Formula & Space group & System & Functional & Remark & Result & experiment \\
\hline
wurtzite SiC & - & -0.8% biaxial strain in the (10-10) plane & GGA-PBEsol & - & hole mass (harmonic mean over directions) 0.739 m_e; energy relative to the unstrained cell 2.691 meV/atom; mean in-plane stress, positive in tension -4.540 GPa & unstrained SiC (α, hexagonal, P63mc): hole mass 1 m_e \\
CoPt2NiSi4 & Pm & - & vdW-DF-C09 & - & calculated band gap 0.00 eV & - \\
TiB$_{2}$ & P6/mmm & at 16 GPa & GGA-PBE & - & volume 8.1 Å³ per atom & TiB2 (P6/mmm) at ambient pressure: volume 8.59 Å³/atom (diffraction) \\
TiSiC$_{2}$ & P6$_{3}$mc & - & PET-OMat-S (machine-learned potential) & - & energy of formation -0.10 eV per atom & - \\
PbSiGe$_{2}$ & Pm & P1 order with 67% unlike pairs & HSEsol & - & calculated band gap 0.00 eV & - \\
TaWCo$_{6}$ & P4/mmm & - & LDA & doubtful & energy of formation -0.26 eV per atom & - \\
Sc$_{2}$AlAs$_{3}$ & P-6m2 & - & r²SCAN & doubtful: it includes the strain energy of another functional's geometry & energy of formation -1.01 eV per atom & - \\
tetragonal Mn2Sb & P4/nmm & +1.5% uniaxial strain along [001] & GGA-PBE & - & net moment 0.00 μB per atom & unstrained Mn2Sb (Cu2Sb (C38) type, P4/nmm): saturation moment per atom 0.624 μB (extrapolated to 0 K, magnetization) \\
TiO$_{2}$-II & - & - & GGA-PBEsol & - & bulk modulus 223 GPa & bulk modulus 206 GPa (quasi-hydrostatic compression in a laser-heated diamond anvil cell) \\
GeSi$_{3}$C$_{4}$ & Pmm2 & -2% biaxial strain in the (001) plane & rev-vdW-DF2 & - & density of states within about 0.2 eV of the Fermi level 0.188 states/eV per atom; energy relative to the unstrained cell 11.11 meV/atom; mean in-plane stress, positive in tension -7.979 GPa & - \\
TiSnS$_{4}$ & I-4 & -1.5% uniaxial strain along [001] & LDA & doubtful & static permittivity 13.4 & - \\
ZnSiN$_{2}$ & P-6m2 & - & LDA & - & volume 11.2 Å³ per atom & - \\
WSeTe & P-6m2 & +3% biaxial strain in the (0001) plane & PBE0@PBE & - & calculated band gap 1.40 eV & - \\
SrGeCO & R3m & - & GGA-PBEsol & - & volume 18.2 Å³ per atom & - \\
InGaAs$_{2}$ & R-3m & - & PBE+D4 & - & volume 20.9 Å³ per atom & - \\
Pb$_{2}$STe & P4/mmm & - & PET-OMat-S (machine-learned potential) & - & volume 31.5 Å³ per atom & - \\
CdZn2In2O6 & R3m & -0.8% biaxial strain in the (11-20) plane & SevenNet-l3i5 (machine-learned potential) & - & volume 13.9 Å³ per atom & - \\
Pt$_{3}$Cu & P-6m2 & - & EAM (force field) & - & volume 14.0 Å³ per atom & - \\
Sn$_{4}$S$_{7}$Se & P3m1 & +3% uniaxial strain along [0001] & r²SCAN+D3(BJ) & - & calculated smallest direct gap 1.388 eV & - \\
HfTi$_{3}$O$_{8}$ & C2/m & +3% biaxial strain in the (100) plane & GGA-PBEsol & doubtful & energy relative to the unstrained cell 19.50 meV/atom & - \\
InGaSeTe & Ima2 & +1% biaxial strain in the (001) plane & GGA-PBEsol & - & energy relative to the unstrained cell 0.985 meV/atom; mean in-plane stress, positive in tension 0.634 GPa & - \\
NbSe2 & R-3m & - & GFN1-xTB (tight binding) & - & lowest optical phonon at the zone centre (negative if imaginary) 108.4 cm⁻¹ & - \\
2H-PbI$_{2}$ & P-3m1 & +3% biaxial strain in the (0001) plane & rev-vdW-DF2 & - & energy relative to the unstrained cell 5.707 meV/atom; mean in-plane stress, positive in tension 0.702 GPa & - \\
cubic RbZnF$_{3}$ & - & +2% biaxial strain in the (110) plane & r²SCAN & doubtful & hole mass (harmonic mean over directions) 1.248 m_e & - \\